First-principles data

With DFT-PBE, we obtain for a (110)-oriented Au surface (space group Fm-3m) (17.3 Å thick film) a work function of 5.04 eV. Experimentally, the (110) surface of Au (Fm-3m) has a work function of 5.2 eV (fcc, single crystal, (110) face). With DFT-r2SCAN, we obtain for a (010)-oriented NbTaHfC3 surface (space group Imm2) (9.0 Å thick film) a work function of 3.41 eV. With DFT-PBEsol, we obtain for a (100)-oriented NbTiGeSi3 surface (space group C2) (4.2 Å thick film) a work function of 4.47 eV. With SCAN, we obtain for a (001)-oriented ε-FeSi surface (space group P213) (8.8 Å thick film) a work function of 4.49 eV. With DFT-PBEsol, we obtain for a (010)-oriented NiFeSi2 surface (space group Pmn21) (10.6 Å thick film) (remark: doubtful) a work function of 4.98 eV. Calculations on a (001)-oriented rock-salt NbC surface (13.4 Å thick film) with DFT-PBE yield a work function of 3.71 eV. In experiments on NbC (Fm-3m), the work function is 3.8 eV. With DFT-PBEsol, we obtain for a film, in (010) orientation, of ordered Ta0.25Nb0.75Ru (with a thickness of about 12 Å, orientation given in the ordered crystal's own axes) a work function of 4.47 eV. With DFT-PBEsol, we obtain for an ultrathin sheet of WTaSe4 (space group Pmmn) (2-layer-thick film) a work function of 5.35 eV. Calculations on a (10-10) film of TaN (about 8 Å thick) with DFT-r2SCAN yield a work function of 3.99 eV. Calculations on a (100)-oriented Ta3Ga2 surface (space group P4/mbm) (3.4 Å thick film) with optB88-vdW yield a work function of 4.30 eV. With r2SCAN+rVV10, we obtain for a (110)-oriented BiNa surface (space group P4/mmm) (7.2 Å thick film) a work function of 3.88 eV. Calculations on a (100)-oriented CoWSi surface (space group Pnma) (6.0 Å thick film) with DFT-PBEsol yield a work function of 4.62 eV. Calculations on a (0001)-oriented IrRu surface (space group P-3m1) (8.6 Å thick film) with DFT-PBEsol yield a work function of 5.53 eV. With DFT-PBEsol, we obtain for a (110)-oriented CsCl-type HgLi surface (space group Pm-3m) (6.9 Å thick film) (remark: doubtful) a work function of 3.79 eV. With DFT-r2SCAN, we obtain for a (001)-oriented fcc Ru surface (5.6 Å thick film) a work function of 4.92 eV. When Ru (P63/mmc) is measured, the work function is 5.44 eV (single crystal, (001) face). With DFT-r2SCAN, we obtain for a (110)-oriented MoB-type WB surface (6.7 Å thick film) a work function of 4.61 eV. Calculations on a (10-10) film of SnCu (about 7 Å thick, with Ta for the outermost Sn) with DFT-r2SCAN yield a work function of 4.70 eV. With DFT-PBE, we obtain for a (010)-oriented ZnPtCa2 surface (space group Amm2) (8.5 Å thick film) a work function of 3.02 eV. With DFT-PBE, we obtain for the (010) surface of PtPd2Hg (space group C2/m) (8.7 Å film) a work function of 4.80 eV. Calculations on Se substituting for As in a sheet of In2AsBi (25% Se) with PBEsol+SOC (remark: doubtful) yield a work function of 3.99 eV. With DFT-PBE, we obtain for a (100)-oriented SnMg2SiN4 surface (space group I-4) (11.8 Å thick film) a work function of 5.33 eV. With DFT-PBE, we obtain for a (110)-oriented ordered NiGe0.5Si0.5 surface (space group Pmm2) (4.5 Å thick film) a work function of 4.58 eV. With r2SCAN+D3(BJ), we obtain for an ultrathin sheet of 2H-NbSe2 (3-layer-thick film) a work function of 5.76 eV. Measurements on NbSe2 (P63/mmc) find a work function of 5.9 eV. Calculations on a sheet of NbMoS4 (space group C2/m) (2 layers) with DFT (LDA) yield a work function of 6.28 eV.